Computed values

r2SCAN+rVV10 gives monoclinic Sc<sub>2</sub>NiGe (P2<sub>1</sub>/m, #11) a G of 58 GPa and a tensile modulus of 146 GPa. DFT-r2SCAN predicts that tetragonal FeNi<sub>4</sub> (I4/m, #87) has a G of 94 GPa and a tensile modulus of 246 GPa. r2SCAN+U gives orthorhombic Cr<sub>2</sub>Mo<sub>3</sub>O<sub>12</sub> a G of 34 GPa and a tensile modulus of 81 GPa. DFT-r2SCAN gives tetragonal Mg<sub>8</sub>In (I4/mmm, #139) a G of 24 GPa and a tensile modulus of 60 GPa. r2SCAN+rVV10 predicts that tetragonal Li<sub>2</sub>SrGeTe<sub>4</sub> (I-42m, #121) has a G of 15 GPa and a tensile modulus of 38 GPa. DFT-r2SCAN predicts that half-Heusler LuPtBi has a G of 47 GPa and a tensile modulus of 122 GPa. DFT-r2SCAN predicts that tetragonal Sc<sub>2</sub>NpO<sub>6</sub> (P4<sub>2</sub>/mnm, #136) has a G of 73 GPa and a tensile modulus of 192 GPa. DFT-r2SCAN gives orthorhombic HfZn<sub>4</sub> (Imma, #74) a G of 47 GPa and a tensile modulus of 123 GPa. DFT-r2SCAN gives Ac2Al3Si (Pmm2) a G of 51 GPa and a tensile modulus of 123 GPa. r2SCAN+rVV10 predicts that orthorhombic AgCd<sub>2</sub>InS<sub>4</sub> (Pmn2<sub>1</sub>, #31) has a G of 15 GPa and a tensile modulus of 41 GPa. Measurements on TiAl3 (D0_22, I4/mmm) find a Young's modulus of 215.7 GPa. Measurements on TiAl3 (tI8, I4/mmm) find a shear modulus of 93 GPa (polycrystal, average of single-crystal constants). DFT-r2SCAN gives D023 TiAl3 (I4/mmm) a G of 94 GPa and a tensile modulus of 223 GPa. r2SCAN+rVV10 gives orthorhombic Sr<sub>4</sub>Sn<sub>2</sub>Se<sub>9</sub> (Pbam, #55) a G of 24 GPa and a tensile modulus of 59 GPa. DFT-r2SCAN gives trigonal PdO<sub>2</sub> (P-3m1, #164) a G of 41 GPa and a tensile modulus of 101 GPa. DFT-r2SCAN predicts that cubic Co<sub>12</sub>Ni<sub>17</sub> (I-43m, #217) has a G of 64 GPa and a tensile modulus of 174 GPa. DFT-r2SCAN predicts that orthorhombic GaSbO<sub>4</sub> (Cmmm, #65) has a G of 110 GPa and a tensile modulus of 281 GPa. DFT-r2SCAN predicts that tetragonal NbON (I4<sub>1</sub>md, #109) has a G of 62 GPa and a tensile modulus of 169 GPa. r2SCAN+U predicts that orthorhombic Sc<sub>2</sub>GaVO<sub>6</sub> (Ibca, #73) has a G of 81 GPa and a tensile modulus of 214 GPa. Experimentally, NbN (Fm-3m) has a shear modulus of 165 GPa (Voigt average of elastic constants measured by neutron scattering) and a Young's modulus of 400 GPa (sound velocity). DFT-r2SCAN gives cubic NbN (Fm-3m, #225) a G of 131 GPa and a tensile modulus of 347 GPa. DFT-r2SCAN gives Zn2GeSiP4 (I-4) a G of 57 GPa and a tensile modulus of 142 GPa. r2SCAN+D4 gives rhombohedral Y<sub>2</sub>PI<sub>2</sub> (R-3m, #166) a G of 16 GPa and a tensile modulus of 41 GPa. DFT-r2SCAN gives rhombohedral LiZr<sub>4</sub>Se<sub>8</sub> (R-3m, #166) a G of 21 GPa and a tensile modulus of 51 GPa. DFT-r2SCAN gives rhombohedral TlHg<sub>4</sub>Se<sub>5</sub> (R3m, #160) a G of 8 GPa and a tensile modulus of 22 GPa. DFT-r2SCAN predicts that KV4O10 (Cmcm) has a G of 33 GPa and a tensile modulus of 84 GPa. DFT-r2SCAN gives KSrBi2 (C2/m) a G of 6 GPa and a tensile modulus of 16 GPa.